{"formula": "Bi₃O₄", "sg": "I4/mmm", "xc": "r2SCAN+rVV10", "calculated E_gap [eV]": 0.0}
{"formula": "NaMg4", "sg": "P-6", "xc": "r2SCAN", "calculated E_gap [eV]": 0.0}
{"formula": "SnTiSi", "sg": "P4/nmm", "xc": "r2SCAN", "calculated E_gap [eV]": 0.0}
{"formula": "LiBO2", "sg": "I-42d", "xc": "HSE06", "calculated E_gap [eV]": 9.2, "observed": "LiBO2 (P21/c): optical gap 7.56 eV (vacuum-UV transmission cutoff)"}
{"formula": "Cu2SiO4", "sg": "I-42m", "xc": "r2SCAN+U", "calculated E_gap [eV]": 1.9}
{"formula": "Sr2RhO5", "sg": "P21/c", "xc": "r2SCAN", "calculated E_gap [eV]": 0.8}
{"formula": "CrKSe₂", "sg": "Fd3̄m", "xc": "HSE06", "calculated E_gap [eV]": 1.3}
{"formula": "Tc₂CaBaO₆", "sg": "R3", "xc": "r2SCAN", "calculated E_gap [eV]": 1.4}
{"formula": "PtVSbS6", "sg": "P2/m", "xc": "r2SCAN+rVV10", "calculated E_gap [eV]": 0.3}
{"formula": "Ga₇C", "sg": "P3̄m1", "xc": "r2SCAN", "calculated E_gap [eV]": 0.0}
{"formula": "Bi₅Ga₃", "sg": "P2/m", "xc": "r2SCAN+rVV10", "calculated E_gap [eV]": 0.0}
{"formula": "VAuCuO₅", "sg": "C2/m", "xc": "r2SCAN+U", "calculated E_gap [eV]": 1.2}